First-principles data

Crystal	Space group	System	Theory	Result	lab value
monoclinic CrMn2Te3 (chromium manganese telluride)	C2/m	-	WC	theoretical bandgap 0.0 eV	-
tetragonal LuInAl2As4 (lutetium indium aluminum arsenide)	P4/mmm	-	GGA-PBEsol	density of states within about 0.2 eV of the Fermi energy 0.321 states/eV per atom	-
rock-salt RbCl	Fm-3m	at 1.5 GPa	PET-OMat-S (machine-learned potential)	cell volume per atom 35 Å³/atom	RbCl (Fm-3m) at ambient pressure: volume = 35.60 Å³/atom (diffraction)
NbMoS3Se	P3m1	+1% uniaxial strain along [1-100], other dimensions held	PBE+D3(BJ)	density of states within about 0.2 eV of the Fermi energy 0.457 states/eV per atom; E(ε) − E(0) 0.917 meV atom⁻¹; σ (uniaxial, tension positive) 1.893 GPa	-
monoclinic WO3	P21/c	(001)-plane biaxial strain: +1%	GGA-PBEsol	cell volume per atom 14 Å³/atom	unstrained WO3 (P21/c): volume = 13.24 Å³/atom (diffraction)
tetragonal TiPbO3	P4mm	under biaxial strain of -3.6% in the (110) plane, other dimensions fixed	GGA-PBE	mh* (harmonic average over directions) 0.498 m₀; E(ε) − E(0) 23.71 meV atom⁻¹; average in-plane stress (tensile positive) -8.089 GPa	-
LuGaAl2O6	R3	-	r²SCAN	conduction-band effective mass 0.38 m₀	-
La2RuAlO6	I4/m	-	GGA-PBE	net spin moment 0.1 Bohr magnetons per atom	-